Computed values

Hf<sub>2</sub>SSe<sub>5</sub>Sn (space group Cm), +3% uniaxial deformation along [010]; rVV10; volume: 26.2 Å³ per atom
HfZrCu (space group I4mm); PBEsol; volume: 18.4 Å³ per atom
Cu2SnS3 (space group Imm2); r2SCAN+SOC; volume: 20.0 Å³ per atom [lab value: Cu2SnS3 (Cc): volume 20.06 Å³/atom (293 K, diffraction)]
Hf<sub>3</sub>Mo<sub>2</sub>N<sub>6</sub>Zr (space group P-6m2); PBEsol; volume: 10.9 Å³ per atom